DFT results

PBEsol run on Ga₄PAs₃ (Pmm2) finished: hole mass (harmonic mean over directions) = 0.120 m_e
PBE run on IrCo2PdSi4 (Pm) (remark: doubtful: it includes the strain energy of another functional's geometry) finished: energy of formation = -0.50 eV/atom
PBEsol run on LiCo2GaO4 (C2/m) finished: volume = 9.4 Å³/atom
HSE06@PBE run on cinnabar-type HgTe finished: calculated smallest direct gap = 0.913 eV; vs measured: HgTe (zincblende, F-43m): band gap = 0.0 eV (298 K, zero-gap, direct)
HSE06 run on 2H-WSe₂, P = 3 GPa finished: calculated band gap = 1.14 eV; vs measured: WSe2 (layer-type, P63/mmc) at ambient pressure: band gap = 1.2 eV
LAK run on MoHf (P6̄m2) (remark: doubtful: it includes the strain energy of another functional's geometry) finished: energy of formation = 0.44 eV/atom
SevenNet-l3i5+D3(BJ) (machine-learned potential) run on Sr₂SiCO₆ (R32) finished: shear modulus (Hill average) = 21.52 GPa, Young's modulus (Hill average) = 57.58 GPa, elastic constant C11 = 118.4 GPa, elastic constant C12 = 55.19 GPa, elastic constant C13 = 44.27 GPa, elastic constant C33 = 56.73 GPa
PBE run on NbNaO₃ (R3m) finished: static permittivity = 54.0; vs measured: NbNaO3 (Pbcm): static permittivity = 600 (single crystal)
PBE run on CuAl2-type CrSb2 (I4/mcm), spins alternating (110) planes finished: volume = 20.7 Å³/atom; vs measured: CrSb2 (Pnnm): volume = 22.59 Å³/atom (diffraction)
PBE run on InSe (Fm-3m), on the lattice of InTe finished: mean distance to the nearest neighbour = 3.143 Å, mean distance from the Se site to its 6 nearest neighbours = 3.143 Å
MS2 run on NbTaTi2Si4 (Pmmm) (remark: doubtful: it includes the strain energy of another functional's geometry) finished: energy of formation = -0.35 eV/atom
PBEsol run on MnVAsPb (P3m1) finished: volume = 16.9 Å³/atom
SevenNet-0 (machine-learned potential) run on Cr₃Nb₂Ti₃N₈ (Pm), +2.4% (010) biaxial strain finished: energy relative to the unstrained cell = 1.912 meV/atom, mean in-plane stress, positive in tension = 3.363 GPa
r2SCAN run on Si2CGe (P-4m2) finished: lowest optical phonon at the zone centre (negative if imaginary) = 167.3 cm⁻¹
PBEsol run on AuO₂ (I4₁/amd) finished: energy of formation = 0.23 eV/atom
LDA run on Nb₂ScLaO₈ (C2) finished: calculated smallest direct gap = 3.386 eV
RPBE run on FeLi₃N₂ (Ibam), sheared by +5.4% between the [001] and [100] axes finished: net moment = 0.17 μB/atom
PET-OMat-S (machine-learned potential) run on HfZr₃O₈ (R3̄m) finished: volume = 11.1 Å³/atom
AM05 run on Hf₃Ge₂SiN₈ (Pm) (remark: doubtful) finished: hole mass (harmonic mean over directions) = 1.604 m_e
PBEsol run on InGa5As3Sb3 (Cm), +2.25% shear strain between [100] and [010] finished: mean distance to the nearest neighbour = 2.519 Å, shortest distance from Ga to its first shell of neighbours = 2.443 Å, longest distance from Ga to its first shell of neighbours = 2.680 Å
PBEsol run on AlGaCu₂O₄ (P3̄m1), +1% strain along the [112̄0] axis, no transverse cell relaxation finished: calculated smallest direct gap = 2.067 eV
LDA run on In₃GaN₄ (P3m1) finished: energy of formation = -0.27 eV/atom
r2SCAN run on CuInO2 (R3m) (remark: doubtful: it includes the strain energy of another functional's geometry) finished: energy of formation = -1.02 eV/atom
PBE run on LuLaGeI₂, 2D sheet, +1.2% equibiaxial in-plane strain finished: hole mass (harmonic mean over directions) = 0.420 m_e